First-principles data

- BC2As (Pmm2), -1% biaxial strain in the (100) plane: PET-MAD-S 1.6 (machine-learned potential) cell volume per atom 9.0 Å³ per atom
- HgIn (R-3m): PBE cell volume per atom 27.3 Å³ per atom; vs measured: volume 24.12 Å³/atom (diffraction)
- Cd2MgTe3 (P3m1): PET-OMat-S (machine-learned potential) cell volume per atom 35.7 Å³ per atom
- Mg2SiO4 (dimagnesium silicate) (P-3m1): rigid-ion Morse (force field) cell volume per atom 10.9 Å³ per atom; vs measured: Mg2SiO4 (Pnma): volume 10.37 Å³/atom (diffraction)
- Ni4SiGe3 (Pm), at 1.5 GPa: PBEsol cell volume per atom 12.7 Å³ per atom
- sinoite (disilicon dinitride oxide), +3% biaxial strain in the (001) plane: r2SCAN cell volume per atom 12.5 Å³ per atom; vs measured: unstrained Si2N2O (Cmc21): volume 11.76 Å³/atom (diffraction)
- cubic perovskite SrNbO3 (Pm-3m), -1.5% biaxial strain in the (110) plane: PBE cell volume per atom 13.2 Å³ per atom; vs measured: unstrained SrNbO3 (Pnma): volume 13.07 Å³/atom (diffraction)
- NbO4W (Cmmm), +1.6% uniaxial strain along [010]: PBEsol cell volume per atom 11.4 Å³ per atom
- Rh3Si2 (P-3m1), -2% biaxial strain in the (0001) plane: MACE-MPA-0 (machine-learned potential) cell volume per atom 13.9 Å³ per atom
- Ba3HfO9Zr2 (Cmmm): PBE cell volume per atom 15.0 Å³ per atom
- VN (vanadium(III) nitride) (P6_3mc), +1.5% biaxial strain in the (0001) plane: optB88-vdW cell volume per atom 10.9 Å³ per atom; vs measured: unstrained VN (Fm-3m): volume 8.79 Å³/atom (diffraction)
- AlB3N4 (Imm2), at 1 GPa: GFN1-xTB (tight binding) (remark: doubtful: it relaxed to a cell whose proportions differ from the given one's by over 8%) cell volume per atom 10.6 Å³ per atom
- Na3AuI4 (R-3m): r2SCAN+D3(BJ)-ATM cell volume per atom 31.4 Å³ per atom
- MgMnZr2O6 (R3): PBE+U cell volume per atom 12.2 Å³ per atom
- PdAuSn8 (C222): PW91 cell volume per atom 26.1 Å³ per atom
- Ba3O9SnTi2 (Cmm2), +2.4% uniaxial strain along [010]: rigid-ion Morse (force field) (remark: doubtful) cell volume per atom 13.4 Å³ per atom